At the r2SCAN meta-GGA level, a neutral vacant copper site (6-fold site) in Cu₄GaP₁₀ (R3m) (30-atom simulation cell, with respect to the elemental phases) shows a defect formation energy of 1.77 eV.
According to DFT-LDA, a (100)-oriented surface of Cs₂PtH₄ (P4₂/mnm) (15.2-Å-thick slab) (remark: doubtful: it includes the strain energy of another functional's geometry) has a surface energy of 0.22 J/m².
At the HSE06 hybrid DFT level, a (010)-oriented surface of Sc₆O₅ (C2/m) (4.7-Å-thick slab) shows a density of states within about 0.2 eV of the Fermi energy of 0.420 states/eV per atom.
According to rMS-RPBEl, Ge substituting for In in Y4Ru3In (P4/mmm) (1 in 4) (remark: doubtful: it includes the strain energy of another functional's geometry) has a ΔE_sub of -0.44 eV.
According to DFT (PBEsol), a film with its surfaces parallel to the (110) planes of CuGeP₂ (around 8 Å in thickness, indices relative to the ordered structure's axes) has a lattice parameter a of 6.445 angstrom, a lattice parameter b of 6.445 angstrom, a mean distance to the closest neighbouring atom of 2.235 angstrom and a thickness excluding van der Waals radii of 6.063 angstrom.
At the DFT (PBEsol) level, a (010)-oriented surface of Au₃Sb₂ (Pbam) (8.4-Å-thick slab) shows a surface energy of 0.48 J/m².
At the HSE06 hybrid DFT level, a neutral vacant platinum site in PtAu₄Ag (Cmmm) (supercell of 36 atoms) shows a density of states within about 0.4 eV of the Fermi energy of 0.242 states/eV per atom.
In experiments on InP (P63mc), the band gap is 1.42 eV (nanostructure, 300 K, photoluminescence). According to M05-2X, niobium at the indium position in WZ InP (1 of 18 replaced) (remark: doubtful: the step to a band edge, which was taken from another method's bands, may not hold here) has a calculated max. energy gap near EF of 3.560 eV and a calculated energy gap between occupied and unoccupied states of 3.560 eV.
At the vdW-DF2 level, a neutral molybdenum-on-tungsten antisite in WMo₂Ru₃ (P-6m2) (54-atom simulation cell, with respect to the elemental phases) (remark: doubtful: it includes the strain energy of another functional's geometry) shows a defect formation energy of -0.14 eV.
According to HISS, a (100)-oriented surface of Na₃CoO₂ (P4₂/mnm) (13.9-Å-thick slab) has an ionization potential (IP) of 3.73 eV.
At the HSE06 hybrid DFT level, a neutral tin-on-indium antisite in Y₃RhPd₂In₂Sn (Cm) (supercell of 27 atoms) shows a density of states within about 0.4 eV of the Fermi energy of 0.491 states/eV per atom.
According to DFT (PBEsol), a (001)-oriented surface of MnIr₄ (I4/m) (7.6-Å-thick slab) (remark: not the ground state) has a work function of 5.36 eV.
According to DFT (PBEsol), a (010)-oriented surface of MgCd₂ZnO₄ (C2/m) (6.3-Å-thick slab) has an electron affinity (EA) of 4.82 eV.
At the DFT (PBEsol) level, a (110)-oriented surface of Hf₂RhAu₃ (P4mm) (4.9-Å-thick slab) shows a work function of 4.51 eV.
At the DFT (PBEsol) level, Ba₂AuAs (Fm-3m) shows an incompressibility of 41 GPa.
At the mBEEF level, a (100)-oriented surface of Hg₂ZnSTe₂ (I-4m2) (8.7-Å-thick slab) shows an electron affinity (EA) of 4.61 eV.
According to rev-vdW-DF2, niobium at the molybdenum position (next to 2 S, 3 Se and 1 Te) in Mo₄S₂Se₅Te (Pm) (1 of 16 replaced) (remark: doubtful: it includes the strain energy of another functional's geometry) has a ΔE_sub of -0.79 eV.
At the OFR2 level, Ge substituting for Si in CaSiN2 (I-42d) (1 in 16) (remark: doubtful: it includes the strain energy of another functional's geometry) shows a ΔE_sub of 2.35 eV.
At the HSE06 hybrid DFT level, a neutral vacant vanadium site in NiV₂O₆ (C2/c) (supercell of 36 atoms) shows a calculated max. energy gap near EF of 2.004 eV, a calculated energy gap between occupied and unoccupied states of 2.004 eV, a total spin moment ms of the cell of 9 μ_B and a largest atomic spin magnetic moment of 1.915 μ_B.
At the SevenNet-l3i5 (machine-learned potential) level, V₆Ga₂CN (C2/m) shows an incompressibility of 181 GPa.
According to HSE06 hybrid DFT, a (10-10)-oriented surface of Pd₂Ga₂Al (P-3m1) (11.0-Å-thick slab) has a calculated band gap of 0.00 eV.
At the r2SCAN meta-GGA level, a neutral vacant hafnium site in Hf₆In₂N (Fm-3m) (supercell of 36 atoms) shows a density of states within about 0.4 eV of the Fermi energy of 0.746 states/eV per atom.
According to r2SCAN meta-GGA, the (100) surface of YPd2Ga (Pnma) (10.9 Å film) has a surface energy of 1.58 J/m².
According to optB86b-vdW, rhenium at the manganese position in orthorhombic MnAl₆ (1 of 4 replaced) has a density of states within about 0.4 eV of the Fermi energy of 0.316 states/eV per atom.
According to r²SCAN+D3(BJ), MgB₂F₈ (C2/m) has a lattice parameter a of 8.809 angstrom, a lattice parameter b of 5.089 angstrom and a length of lattice vector c of 5.566 angstrom.
According to DFT-LDA, a neutral vacant tin site in Pd₈AuSn₆ (R-3) (30-atom simulation cell, with respect to the elemental phases) (remark: doubtful: it includes the strain energy of another functional's geometry) has a defect formation energy of 2.98 eV.
At the r2SCAN meta-GGA level, Ni₃In (P6₃/mmc) (remark: doubtful: two programs disagree under PBEsol) shows a reflectance R at λ = 589 nm of 63.41 % and an extinction coefficient κ (λ = 589 nm) of 3.714.
According to HSE06 hybrid DFT, a (001)-oriented surface of Ni₃P (Cmcm) (6.6-Å-thick slab) has a work function of 3.95 eV.
According to r²SCAN+SOC, a (001)-oriented surface of Rb₂SrSnTe₄ (I-42m) (8.0-Å-thick slab) (remark: doubtful: it includes the strain energy of another functional's geometry) has a surface energy of 0.45 J/m².
According to PET-OMat-S+D3(BJ) (machine-learned potential), a (001)-oriented surface of CsYbI₃ (Pnma) (4.2-Å-thick slab) has a surface energy of 0.25 J/m².
According to HSE06 hybrid DFT, silver at the copper position in LiCu₂Si (Fm-3m) (1 of 16 replaced) has a density of states within about 0.4 eV of the Fermi energy of 0.185 states/eV per atom.
At the DFT (PBEsol) level, a (11-20)-oriented surface of Hf₂S₃ (R-3) (6.1-Å-thick slab) shows a density of states within about 0.2 eV of the Fermi energy of 0.729 states/eV per atom.